Calculated properties

Crystal & Space group & Case & Method & Remark & low-frequency dielectric constant & observed \\
\hline
GaAlCu$_{2}$S$_{4}$ & I$\bar{4}$, No. 82 & - & r2SCAN & - & 9 & - \\
InTaF6 & Fm-3m & - & PBEsol & - & 8 & - \\
AgBa$_{2}$P & R3m, No. 160 & - & PBEsol & doubtful & 17 & - \\
AlMg$_{2}$NaS$_{4}$ & I$\bar{4}$2m, No. 121 & - & PBEsol & - & 7 & - \\
GaCuK$_{2}$F$_{6}$ & C2/m, No. 12 & - & PBEsol+D3(BJ) & - & 4 & - \\
disodium disulfide & P$\bar{1}$, No. 2 & in the NaSe lattice & PBEsol & - & 9 & - \\
CaO & P63/mmc & - & LDA & - & 13 & CaO (Fm-3m): static permittivity 11.1 (infrared dielectric response) \\
Ca$_{4}$As$_{2}$BrI & R$\bar{3}$m, No. 166 & shear strain of +1.5% between the [11$\bar{2}$0] and [1$\bar{1}$00] directions & r2SCAN & - & 12 & - \\